Formula & Space group & Method & Result & experimental value \\
\hline
Ir₂SnAs₄Te & Pnnm, No. 58 & r²SCAN & shear modulus 75 GPa; Young's modulus 187 GPa & - \\
(011̄8)-oriented LiAg₂GaAl₂O₆ surface & R3̄m, No. 166 & r²SCAN & surface energy 0.90 J/m² & - \\
Tl₄RhRu₃O₁₄ & R3̄m, No. 166 & r²SCAN & energy of formation -1.02 eV per atom & - \\
lead(II) oxide & P6₃mc, No. 186 & r²SCAN & volume 21.6 Å³ per atom & PbO (P4/nmm): volume 19.63 Å³/atom (78 K, diffraction) \\